First-principles data

DFT (PBE) gives PtNiGe2 (Pmc2_1) ((001) in-plane biaxial strain of -2.4%) an atomic volume of 15.0 Å^3/atom.
WC gives SrCoNO2 (P4/mmm) (+2.4% uniaxial strain along [110]) a magnetic moment per atom of 0.10 Bohr magnetons per atom.
WC gives Cd2Hg5Se7 (R3m) a ΔEf of -0.35 eV/atom.
PBE+D3(BJ) gives Nb2Mo2S5Se3 (P3m1) (+2.4% biaxial strain in the (0001) plane, other dimensions held) (remark: doubtful) a N(E) within ~0.4 eV of EF of 0.384 states/eV per atom.
PBEsol+D3(BJ) predicts that β-indium monoselenide has an atomic volume of 27.8 Å^3/atom.
DFT (PBEsol) predicts that Yb (ytterbium) (Im-3m) has a N(E) within ~0.2 eV of EF of 2.122 states/eV per atom and an average vF of 1.215 10⁵ m/s.
MACE-MPA-0 (machine-learned potential) predicts that Pb3Cd2Se5 (C2/m) has an atomic volume of 27.6 Å^3/atom.
MACE-MPA-0 (machine-learned potential) gives O2-lithium cobalt oxide (P6_3mc) ((0001) in-plane biaxial strain of -0.75%) an atomic volume of 8.4 Å^3/atom. In experiments on unstrained LiCoO2 (R-3m), the volume is 8.06 Å³/atom (diffraction).